DFT results

* ZnIn₂Ba₃ (P4/mmm, #123): AM05 heat of formation -0.3 eV/atom
* VCr3B2 (Fmm2): RPA@r2SCAN heat of formation -0.4 eV/atom
* Ru₂TaMg (Fm-3m, #225): LDA heat of formation -0.3 eV/atom
* GaBP₂ (R3m, #160): rev-vdW-DF2 heat of formation -0.2 eV/atom
* AlZrSiN (P63mc): r2SCAN heat of formation -0.3 eV/atom
* β-GaSe (P63/mmc), started as P63/mmc: SCAN+rVV10 heat of formation -0.6 eV/atom; vs measured: GaSe (phase not stated): formation enthalpy -38 kcal/mol (298 K)
* Al₂GaN₂P (P2₁, #4): LDA heat of formation -1.0 eV/atom
* SnCu₄Pd (F-43m, #216): TPSS (remark: doubtful: it includes the strain energy of another functional's geometry) heat of formation -0.1 eV/atom
* MgCdSe2 (I-42d): AM05 heat of formation -0.9 eV/atom
* CoIrZrMg (F-43m, #216): MACE-MPA-0 (machine-learned potential) heat of formation -0.5 eV/atom
* Al₂Cu₃Ag₂ (C2/m, #12): MACE-MPA-0 (machine-learned potential) heat of formation -0.1 eV/atom
* Ca₄TeO₃ (Pm-3m, #221): LDA (remark: doubtful: it includes the strain energy of another functional's geometry) heat of formation -2.2 eV/atom
* PtSb₂ (platinum diantimonide) (Fm-3m, #225): BEEF-vdW heat of formation -0.2 eV/atom; vs measured: PtSb2 (Pa-3): formation enthalpy -161 kJ/mol (at 298 K, by direct synthesis calorimetry)
* Hf2TiSe5S (Cm): rVV10 heat of formation -1.3 eV/atom
* TaLiNa₂O₄ (Cm, #8): LDA heat of formation -2.6 eV/atom
* Ga₂ZnAu₂ (P-3m1, #164): MACE-MPA-0 (machine-learned potential) heat of formation -0.2 eV/atom
* Rb2MnCl4Br2 (I4/mmm): r2SCAN heat of formation -1.7 eV/atom
* ordered In₀.₅Ga₀.₅P₀.₅Sb₀.₂₅As₀.₂₅ (P2, #3): PBEsol heat of formation -0.2 eV/atom
* In₅PdZr (P4/mmm, #123): HSE06 (remark: doubtful: it includes the strain energy of another functional's geometry) heat of formation -0.4 eV/atom
* ZnSiN2 (I-42d): PET-OMat-S (machine-learned potential) heat of formation -0.8 eV/atom
* TaV2Pd9 (P-3m1): LAK (remark: doubtful: it includes the strain energy of another functional's geometry) heat of formation -0.2 eV/atom
* Ag₃Li₅ (Cmmm, #65): PET-OMat-S (machine-learned potential) (remark: doubtful: it relaxed to a cell whose proportions differ from the given one's by over 8%) heat of formation -0.2 eV/atom
* HgCl₂ (mercury dichloride) (P3m1, #156): PET-OMat-S (machine-learned potential) (remark: doubtful: it includes the strain energy of another functional's geometry) heat of formation -0.7 eV/atom; vs measured: HgCl2 (Pnma): formation enthalpy -224.3 kJ/mol (298.15 K)
* W₃NbTa₂ (Cmmm, #65): HSE06 heat of formation -0.1 eV/atom